Computed values

Task: estimate the MACE-MPA-0 (machine-learned potential) result for La2Cu4P3 [I-4m2].
Answer: bulk elastic modulus 92 GPa

Q: What does GGA-PBEsol give for LuTaO4 (lutetium tantalate) [I4_1/amd]?
A: The atomic volume is 14.0 Å^3/atom.
Experimentally, LuTaO4 (P2/c) has a volume of 11.92 Å³/atom (diffraction).

Q: What does GGA-PBEsol give for K2CuC2O6 [Fdd2] (at 9 GPa) (remark: doubtful: the result may have an error that comes from the set-up or the analysis)?
A: The hole effective mass (harmonic mean over directions) is 5.168 m₀.

Task: estimate the GGA-PBEsol result for CaInCl6 [Fm-3m].
Answer: electronic density of states near the Fermi level (within about 0.2 eV) 1.125 states/eV per atom, G_VRH 7.70 GPa, Young's modulus E in the Hill approximation 21.15 GPa, elastic stiffness constant C11 68.88 GPa, elastic stiffness constant C12 7.21 GPa and elastic stiffness constant C44 1.38 GPa

Q: What does PET-OMAD-S (machine-learned potential) give for Sn3Te [I-4]?
A: The elastic stiffness constant C44 is 8.36 GPa, the ν_VRH is 0.424, the longitudinal wave speed c_L in a polycrystal is 2.729 km s⁻¹, the S-wave velocity of the polycrystalline material is 0.992 km s⁻¹ and the Debye characteristic temperature from elastic data is 110.4 K.

Q: What does SevenNet-0 (machine-learned potential) give for SrAuSn2 [Cmcm] (uniaxially strained by +2% along [100])?
A: The atomic volume is 28.8 Å^3/atom.

Task: estimate the PET-OMat-S (machine-learned potential) result for PtRu8 [I4/mmm].
Answer: bulk elastic modulus 286 GPa

Task: estimate the HSE result for LuAuO2 [R-3m].
Answer: cell length a 3.483 Å, unit-cell edge length c 18.19 Å, volumetric mass density 10.53 g/cc and average distance from each atom to its closest neighbor 2.081 Å

Task: estimate the HSE result for W2RuPd2Si4 [P3m1] (on the lattice of W2RuNi2Si4).
Answer: electronic density of states near the Fermi level (within about 0.2 eV) 0.343 states/eV per atom

Q: What does PET-MAD-S 1.6 (machine-learned potential) give for LaIn3 [Pm-3m] (remark: without LO-TO splitting)?
A: The maximum zone-center phonon frequency (no LO-TO splitting) is 128 cm⁻¹.

Task: estimate the GGA-PBEsol result for TaVMn [Imma].
Answer: formation energy per atom -0.26 eV per atom

Task: estimate the BEEF-vdW result for RhCuIn3 [I4mm].
Answer: electronic density of states near the Fermi level (within about 0.2 eV) 0.434 states/eV per atom

Q: What does GGA-PBEsol give for Sr2Ni2GeSi [P4mm]?
A: The formation energy per atom is -0.52 eV per atom.

Q: What does vdW-DF3-opt1 give for Rh4PtSi2 [R-3m]?
A: The atomic volume is 14.3 Å^3/atom.

Q: What does N12 give for AgCu7 [Fm-3m]?
A: The formation energy per atom is 0.05 eV per atom.

Q: What does LDA give for Hf4AuGeC2 [P-6m2] (+3% biaxial strain in the (0001) plane, other dimensions held)?
A: The electronic density of states near the Fermi level (within about 0.2 eV) is 0.475 states/eV per atom.

Task: estimate the HSE result for Ti4Co3IrP4 [P-43m] (using the Ti4Co3IrAs4 cell parameters).
Answer: strong-absorption onset (α = 10 μm⁻¹) 2.692 eV, reflectivity R(λ = 589 nm) 39.48 %, refractive index n (λ = 589 nm) 4.382, refractive index n (λ = 193 nm) 1.779 and optical extinction coefficient at a wavelength of 193 nm 1.965

Task: estimate the r²SCAN result for Pb3CdS4 [Pmm2].
Answer: volumetric mass density 6.988 g/cc, average distance from each atom to its closest neighbor 2.757 Å, cell length a 4.185 Å, lattice parameter b 11.63 Å, unit-cell edge length c 4.211 Å and ⟨d_NN⟩ (Cd site, 4-fold coordination) 2.680 Å

Task: estimate the HSEsol result for NbS [P-6m2] (-1% biaxial strain in the (10-10) plane).
Answer: atomic volume 14.8 Å^3/atom
As measured, unstrained NbS (P-6m2) has a volume of 15.55 Å³/atom (diffraction).

Task: estimate the GGA-PBEsol result for InYAl2N4 [P3m1].
Answer: volumetric mass density 4.846 g/cc, average distance from each atom to its closest neighbor 1.984 Å, cell length a 3.371 Å, unit-cell edge length c 10.93 Å and ⟨d_NN⟩ (Y site, 4-fold coordination) 2.171 Å

Q: What does rVV10 give for VNb2WSe8 [Pmm2]?
A: The theoretical electronic band gap is 0.00 eV.

Task: estimate the WC result for Sr2Zn4GeSi3 [P-4m2] (+1% biaxial strain in the (001) plane).
Answer: theoretical electronic band gap 0.00 eV

Q: What does MACE-MPA-0 (machine-learned potential) give for Pd5Bi [Cmme]?
A: The lowest optical phonon frequency at Γ (imaginary shown as negative) is 49.83 cm⁻¹.

Task: estimate the EAM (force field) result for Ag5Au3 [P4/mmm].
Answer: bulk elastic modulus 116 GPa